Simulation summary

Experimentally, Ca3 Ge1 O1 (Imma) has a band gap of 0.8 eV (powder, diffuse reflectance). GGA-PBEsol gives Ca3 Ge1 O1 (space group Imma) (remark: doubtful: the gap is so narrow that the bands may be crossed or inverted) a calculated smallest direct gap of 0.043 eV. PET-OMat-S (machine-learned potential) predicts that Al8 As5 P1 Sb2 (space group R3m) (biaxial ε∥ = -1%, (11-20) plane) has an energy relative to the unstrained cell of 2.141 meV/atom and a mean in-plane stress, positive in tension of -1.371 GPa. SevenNet-l3i5+D3(BJ) (machine-learned potential) predicts that Ge2Sn3S2Se8 (space group P3m1) has a volume of 23.9 Å³/atom. r²SCAN predicts that Hf2 Ru1 Ti1 (space group P4/mmm) has a density of states within about 0.2 eV of the Fermi level of 1.181 states/eV per atom and a mean Fermi velocity of 3.029 10⁵ m/s. mBEEF gives Bi1 Ga2 O8 Ta1 (space group Cmmm) (at a pressure of 6 GPa) a volume of 11.0 Å³/atom. GGA-PBEsol gives δ-potassium hexafluoroaluminate (biaxial ε∥ = -2%, (001) plane) an energy relative to the unstrained cell of 5.392 meV/atom and a mean in-plane stress, positive in tension of -2.505 GPa. LDA gives L12 PtCu3 (biaxial ε∥ = +1%, (110) plane) a density of states within about 0.2 eV of the Fermi level of 0.458 states/eV per atom. sX-LDA predicts that S2 Se4 W3 (space group P3m1) (uniaxially strained by +0.5% along [11-20]) has a calculated smallest direct gap of 1.041 eV. r²SCAN gives a 2D slab of Am1 I1 O1 (remark: doubtful) a calculated band gap of 0.00 eV. WC predicts that Li1 Na1 S4 Sc2 (space group P3m1) (biaxial ε∥ = -1.5%, (0001) plane) has a calculated band gap of 1.30 eV. GGA-PBEsol gives Au1 W3 (space group Pm-3n) (uniaxially strained by -1.6% along [111]) a volume of 15.8 Å³/atom. LDA predicts that As1 Pd2 (space group Cmc21) has a density of states within about 0.4 eV of the Fermi level of 0.391 states/eV per atom. GGA-PBEsol predicts that Al2 As1 Ga2 N2 P1 (space group Amm2) (Amm2 atomic arrangement with 67% mixed pairs) has an energy relative to the Cm order of -2.555 meV/atom. r²SCAN predicts that TlInB2O6 (space group R-3) (-3% biaxial strain in the (11-20) plane, other dimensions held) has an electron effective mass of 0.49 m_e. BEEF-vdW gives Cd1 Ce1 O1 P1 (space group R-3m) a largest spin moment on one atom of 0.912 μB. r²SCAN predicts that Cr1 N6 Ru3 Ta2 (space group C2/m) has a calculated band gap of 0.00 eV. LDA predicts that C3 Ge3 Pb1 Zr5 (space group P3m1) (remark: doubtful: it includes the strain energy of another functional's geometry) has a formation energy of -0.01 eV/atom. r²SCAN gives F3 H6 Ni1 O3 (space group R3m) (remark: doubtful: it includes the strain energy of another functional's geometry) a formation energy of -1.36 eV/atom. In experiments on InSe (γ, R3m), the band gap is 1.26 eV (single crystal, 300 K, direct). LDA predicts that CsCl-type InSe (space group Pm-3m) has a calculated band gap of 0.00 eV. MN15 predicts that Ba1 F1 La1 S2 (space group P4/nmm) has a calculated smallest direct gap of 2.678 eV. r²SCAN gives Cl6 Cs2 Cu1 Ni1 (space group P-3m1) (at the lattice parameters of Rb2CuNiCl6) (remark: doubtful) a spin polarisation near the Fermi level of -99.99 %. WC predicts that Fe2 In1 Si1 (space group P4/mmm) has a magnetic moment of 0.37 μB/atom. HSE06 predicts that vacancy-ordered double perovskite cesium tellurium iodide has a Poisson's ratio (Hill average) of 0.272, a longitudinal speed of sound in a polycrystal of 1.712 km/s, a transverse speed of sound in a polycrystal of 0.958 km/s and an elastic Debye temperature of 87.50 K. vdW-DF-cx predicts that Mo1 S8 Ti1 W2 (space group P3m1) has a calculated band gap of 0.00 eV.